Within r2SCAN, neutral antisite Al on the Zn sublattice in AlInZnS$_{4}$ (space group R3m) (28-atom cell, from the pure elements) (remark: doubtful: it includes the strain energy of another functional's geometry) is found to have a defect formation enthalpy ΔH$_{f}$ of -0.04 eV.
HfZr2N3 (space group P-3m1) was studied in PBE, where its a-axis length equals 3.233 Å and its lattice constant c equals 7.941 Å.
a Pd$_{3}$Co(111) slab (space group Pm-3m) (4.5 Å film) was studied in LDA (VWN), where its electronic DOS in a window of about ±0.2 eV centered on the Fermi energy equals 1.643 states/eV per atom, its spin polarization near E$_{F}$ equals -70.98 % and its max. atomic spin moment m$_{s}$ equals 2.175 μB.
NbP (space group Fdd2) (under +0.75% of biaxial strain in the (110) plane) was studied in PBE, where its calculated HOMO-LUMO gap equals 0.000 eV.
Within PET-OMAD-S (machine-learned potential), InAl$_{3}$Sb$_{4}$ (space group P-43m) is found to have a ΔH$_{f}$ of -0.10 eV atom⁻¹.
Measurements on GeTe (R3m) find an electron affinity of 4.2 eV (2e+20 carriers per cm³, from Al-Al2O3-GeTe junction, tunnelling). Within PBEsol, an alpha-GeTe(11-20) slab (space group R3m) (8.3 Å film) is found to have an EA of 4.09 eV.
A freestanding sheet of MoWSe$_{4}$ (space group Pmma) (4 layers) was studied in PBE+D3(BJ), where its cleavage energy E$_{cl}$ equals 0.60 J/m².
a Cr$_{2}$BaAs$_{2}$(101) slab (space group I4/mmm) (3.8 Å film) was studied in PBEsol (remark: not the ground state; doubtful), where its spin polarization near E$_{F}$ equals 53.17 %.
Within PBEsol, a Pb$_{5}$S$_{3}$Se$_{2}$(010) slab (space group Immm) (12.2 Å film) is found to have an EA of 3.36 eV.
Within optB88-vdW, a freestanding sheet of PtMoS$_{3}$Se (space group Pm) (1 layer) is found to have a max. atomic spin moment m$_{s}$ of 0.000 μB.
Within PBE, CdZn$_{4}$MgO$_{6}$ (space group C2) is found to have a ΔH$_{f}$ of -1.50 eV atom⁻¹.
The (010) surface of Cd2SnO4 (space group Pbam) (5.1 Å film) was studied in optB88-vdW, where its EA equals 5.12 eV.
B$_{6}$N$_{3}$SbP$_{2}$ (space group P31m) was studied in PET-OMAD-S (machine-learned potential), where its incompressibility equals 193 GPa.
A freestanding sheet of brucite H$_{2}$MgO$_{2}$ (1 layer) was studied in vdW-DF-cx, where its EA equals 1.71 eV.
Within r2SCAN+rVV10, a HgPt$_{3}$(111) slab (space group Pm-3m) (9.3 Å film) is found to have an electronic DOS in a window of about ±0.2 eV centered on the Fermi energy of 1.019 states/eV per atom.
Within PBEsol, a (0001) film of Co (about 8 Å thick, with Cu for the outermost Co) is found to have an electronic DOS in a window of about ±0.2 eV centered on the Fermi energy of 0.552 states/eV per atom, a spin polarization near E$_{F}$ of -35.40 % and a max. atomic spin moment m$_{s}$ of 1.556 μB.
Within RPBE, a NbTaTe$_{8}$(100) slab (space group P422) (19.4 Å film) (remark: doubtful: it includes the strain energy of another functional's geometry) is found to have a γ$_{surf}$ of -0.07 J/m².
As measured, bulk Bi2Te2S (R-3m) has a band gap of 0.22 eV (polycrystal, from the Seebeck coefficient against temperature). Within LDA, a freestanding sheet of Bi$_{2}$Te$_{2}$S (space group R-3m) (3 layers) is found to have a calculated band gap of 0.36 eV.
Measurements on bulk Ti2MgO5 (Cmcm) find a band gap of 3.6 eV (298 K). The (001) surface of karrooite (Ti$_{2}$MgO$_{5}$) (10.1 Å film) was studied in LDA, where its calculated E$_{g}$ (direct) equals 2.446 eV.
A neutral vacant O site (next to 1 Ti and 1 Zr) in TiZrPb$_{2}$O$_{6}$ (space group Amm2) (30-atom cell, from the pure elements) was studied in WC (remark: doubtful: it includes the strain energy of another functional's geometry), where its defect formation enthalpy ΔH$_{f}$ equals 5.28 eV.
a GaScN$_{2}$(001) slab (space group Fd-3m) (4.4 Å film) was studied in PBEsol, where its E$_{vac}$ − E$_{VBM}$ equals 4.21 eV.
CdZn4Te5 (space group I-4m2) was studied in HSE06, where its calculated E$_{g}$ (direct) equals 1.806 eV.
Within r2SCAN+SOC, a Re$_{2}$MoTi(110) slab (space group Fm-3m) (6.6 Å film) is found to have a workfunction of 4.80 eV.
N substituting for O (next to 1 Ti and 2 Zr) in TiZrO$_{4}$ (space group Pmc2$_{1}$) (1 in 16) was studied in PBEsol, where its substitution energy equals 5.61 eV.
A freestanding sheet of SnTe (space group R-3m) (3 layers) was studied in LDA, where its E$_{vac}$ − E$_{VBM}$ equals 4.26 eV.
Within PBEsol, N substituting for C (3-fold site) in ZrSiC$_{2}$ (space group R3m) (1 in 14) is found to have an a-axis length of 3.265 Å, a lattice constant c of 16.98 Å, an average of the 3 shortest interatomic distances from the doping site of 1.970 Å and a relative change in volume per atom of -0.707 %.
A neutral vacant N site in spinel Sn$_{3}$N$_{4}$ (space group Fd-3m) (28-atom cell, Sn-rich) was studied in rSCAN (remark: doubtful: it includes the strain energy of another functional's geometry), where its defect formation enthalpy ΔH$_{f}$ equals 1.78 eV.
In$_{6}$Cd$_{6}$ZnMg$_{3}$ (space group P1) was studied in PET-OMat-S (machine-learned potential), where its ΔH$_{f}$ equals -0.01 eV atom⁻¹.
Within PET-OMAD-S (machine-learned potential), a Pd$_{2}$LaSb$_{2}$(100) slab (space group P4/nmm) (9.3 Å film) is found to have a γ$_{surf}$ of 0.73 J/m².
Within PBEsol, VTaN$_{2}$ (space group P-6m2) is found to have a lowest zone-center optical phonon frequency (negative if imaginary) of 230.1 cm⁻¹.
Within HSE03, a neutral Cd vacancy (site 5 of 5) in Cd5ZnSSe5 (space group Pm) (24-atom cell) (remark: doubtful: the moment doesn't fit the electron count, so bands are partly filled on this k-mesh) is found to have a calculated maximum bandgap in the neighbourhood of the Fermi energy of 1.193 eV, a calculated HOMO-LUMO gap of 0.000 eV, a total magnetization of the cell of 1.25 μB and a max. atomic spin moment m$_{s}$ of 0.257 μB.
Within r2SCAN, the (100) surface of IrPd2NiGe2 (space group P4/nmm) (5.6 Å film) (remark: doubtful: it includes the strain energy of another functional's geometry) is found to have a γ$_{surf}$ of 1.53 J/m².